{"formula": "Mo2WAl9", "sg": "Fmmm", "xc": "HISS", "calculated band gap [eV]": 0.00}
{"formula": "Cd2SiS4", "sg": "#121", "xc": "HSE06", "calculated band gap [eV]": 3.20}
{"formula": "In3GaP3Sb", "sg": "R3m", "case": "+3% uniaxial strain along [1-100]", "xc": "PBE0", "calculated band gap [eV]": 1.15}
{"formula": "hexagonal Ga2S3", "sg": "#169", "case": "-2% equibiaxial strain in (0001)", "xc": "r2SCAN", "calculated band gap [eV]": 2.33, "observed": "unstrained Ga2S3 (α): optical gap 3.42 eV (77 K)"}
{"formula": "In3Ga2AsBi4", "sg": "#44", "case": "lattice fixed to that of In3Ga2AsSb4", "xc": "r2SCAN", "calculated band gap [eV]": 0.00}
{"formula": "CaSb2ZrO6", "sg": "#146", "xc": "PBEsol", "calculated band gap [eV]": 3.23}
{"formula": "WMo8", "sg": "#139", "case": "+1.2% equibiaxial strain in (100)", "xc": "vdW-DF-cx", "calculated band gap [eV]": 0.00}
{"formula": "YInO2S", "sg": "P4mm", "xc": "DD-RSH-CAM", "calculated band gap [eV]": 3.89}
{"formula": "Cd2CuZnO4", "sg": "#111", "xc": "HSEsol", "remark": "doubtful", "calculated band gap [eV]": 1.58}
{"formula": "LaAu2Ge2", "sg": "#139", "xc": "HISS", "calculated band gap [eV]": 0.00}
{"formula": "ZrTe2S6", "sg": "#12", "case": "-1% equibiaxial strain in (001)", "xc": "HSE06+D3(BJ)", "calculated band gap [eV]": 1.23}
{"formula": "CuIn3Sb2S2", "sg": "#115", "xc": "HSE12s", "remark": "doubtful", "calculated band gap [eV]": 0.30}
{"formula": "CsK3H4", "sg": "I4/mmm", "case": "+1.6% biaxial strain in the (001) plane", "xc": "LDA", "calculated band gap [eV]": 2.11}
{"formula": "Mn3Si", "sg": "Pm-3n", "case": "on the lattice of Mo3Si", "xc": "HSE06", "calculated band gap [eV]": 0.00, "observed": "unstrained Mn3Si (Fm-3m): band gap 0 eV (metallic, no gap)"}
{"formula": "Mg2Sn2Se3Te", "sg": "#8", "xc": "GW (G0W0@r²SCAN)", "calculated band gap [eV]": 0.60}
{"formula": "RuAg4", "sg": "#166", "xc": "optB88-vdW", "calculated band gap [eV]": 0.00}
{"formula": "LaMn2Al2C", "sg": "#123", "xc": "PBEsol+SOC", "calculated band gap [eV]": 0.00}
{"formula": "TiSiP2", "sg": "#6", "xc": "r2SCAN", "calculated band gap [eV]": 0.00}
{"formula": "Pb3CdTe4", "sg": "#12", "xc": "HSE06", "calculated band gap [eV]": 0.76}
{"formula": "Bi3AsS6", "sg": "#160", "xc": "evGW0@r²SCAN", "calculated band gap [eV]": 0.86}
{"formula": "TiPtS3Se", "sg": "P3m1", "xc": "HSE06+D3(BJ)", "calculated band gap [eV]": 0.00}
{"formula": "BaIBr", "sg": "#216", "xc": "LAK", "calculated band gap [eV]": 4.47, "observed": "BaIBr (Pnma): band gap 5.58 eV (measured exciton peak)"}
{"formula": "Ti3NbC2N2", "sg": "#65", "xc": "optB88-vdW", "calculated band gap [eV]": 0.00}
{"formula": "GeTe2", "sg": "#14", "xc": "HSE06+D3(BJ)", "remark": "doubtful: the gap is so narrow that the bands may be crossed or inverted", "calculated band gap [eV]": 0.14, "observed": "GeTe2 (phase not stated): optical gap 0.7 eV (film, crystallised by annealing at 200 C, 100 nm thick, Tauc plot)"}
{"formula": "CsZnInCl6", "sg": "P312", "xc": "revTPSS", "calculated band gap [eV]": 4.07}
{"formula": "AsSe5F", "sg": "#1", "xc": "HSE06+D3(BJ)", "calculated band gap [eV]": 1.66}
{"formula": "RbPtO6I", "sg": "#149", "case": "-0.8% equibiaxial strain in (11-20)", "xc": "N12-SX", "calculated band gap [eV]": 3.92}
{"formula": "NiCo2SiGe", "sg": "P-6m2", "case": "at 12 GPa", "xc": "HSE06", "calculated band gap [eV]": 0.00}
{"formula": "TiNi6Cd", "sg": "#123", "xc": "N12", "calculated band gap [eV]": 0.00}
{"formula": "Y6InGa2P3", "sg": "#12", "xc": "PBEsol", "calculated band gap [eV]": 0.00}
{"formula": "Rb2NaLiS2", "sg": "P-4m2", "case": "on the lattice of K2NaLiS2", "xc": "DD-PBE0", "calculated band gap [eV]": 4.92}
{"formula": "Pb3SnO6", "sg": "R-3", "case": "+1% uniaxial strain along [11-20]", "xc": "RS-DDH", "calculated band gap [eV]": 1.80}